{"compound": "Al2SeS", "system": "freestanding sheet, ε_biax = +2% in plane", "method": "revPBE", "remark": "without LO-TO splitting", "highest-frequency Γ mode without LO–TO splitting [cm⁻¹]": 450}
{"compound": "HfTi2ZrN4", "space_group": "P2/m, monoclinic", "method": "PET-OMat-S (machine-learned potential)", "remark": "without LO-TO splitting", "highest-frequency Γ mode without LO–TO splitting [cm⁻¹]": 545}
{"compound": "Pb3Sn2TiO9", "space_group": "Pm", "method": "MACE-MPA-0+D3(BJ) (machine-learned potential)", "remark": "without LO-TO splitting", "highest-frequency Γ mode without LO–TO splitting [cm⁻¹]": 715}
{"compound": "chalcopyrite AgInS2", "space_group": "I-42d, tetragonal", "system": "-3% biaxial strain parallel to (110)", "method": "SevenNet-l3i5 (machine-learned potential)", "remark": "without LO-TO splitting", "highest-frequency Γ mode without LO–TO splitting [cm⁻¹]": 307}
{"compound": "AgCu2Al", "space_group": "F-43m", "method": "PBEsol", "remark": "without LO-TO splitting", "highest-frequency Γ mode without LO–TO splitting [cm⁻¹]": 264}
{"compound": "Fe2Co2PdNi", "space_group": "Cm, monoclinic", "method": "EAM (force field)", "remark": "without LO-TO splitting", "highest-frequency Γ mode without LO–TO splitting [cm⁻¹]": 279}
{"compound": "MgZnPI", "space_group": "P3m1, trigonal", "system": "at 4 GPa", "method": "PBEsol", "remark": "without LO-TO splitting", "highest-frequency Γ mode without LO–TO splitting [cm⁻¹]": 439}
{"compound": "VAlB4", "space_group": "Pmmm, orthorhombic", "system": "lattice fixed to that of TaAlB4", "method": "PBE", "remark": "without LO-TO splitting", "highest-frequency Γ mode without LO–TO splitting [cm⁻¹]": 888}
{"compound": "α-cristobalite GeO2", "space_group": "P4_12_12, tetragonal", "system": "-0.5% [110] uniaxial strain", "expt.": "unstrained GeO2 (rutile, P42/mnm): highest zone-centre phonon = 870 cm⁻¹ (B2g Raman)", "method": "PBEsol", "remark": "without LO-TO splitting", "highest-frequency Γ mode without LO–TO splitting [cm⁻¹]": 907}
{"compound": "Mg3CdZn2Se6", "space_group": "P3m1, trigonal", "system": "shear strain of +1.12% between the [1-100] and [0001] directions", "method": "PBE", "remark": "without LO-TO splitting", "highest-frequency Γ mode without LO–TO splitting [cm⁻¹]": 314}
{"compound": "RuPt", "space_group": "P4/mmm", "system": "-1.6% biaxial strain in the (001) plane", "method": "PBEsol", "remark": "without LO-TO splitting", "highest-frequency Γ mode without LO–TO splitting [cm⁻¹]": 216}
{"compound": "wurtzite SiGe", "space_group": "P6_3mc, hexagonal", "system": "+2.4% [11-20] uniaxial strain", "expt.": "Si0.5Ge0.5 (diamond-type random alloy, Fd-3m): highest zone-centre phonon = 490 cm⁻¹ (film, 300 K, Raman scattering)", "method": "PET-OMAD-S (machine-learned potential)", "remark": "without LO-TO splitting", "highest-frequency Γ mode without LO–TO splitting [cm⁻¹]": 394}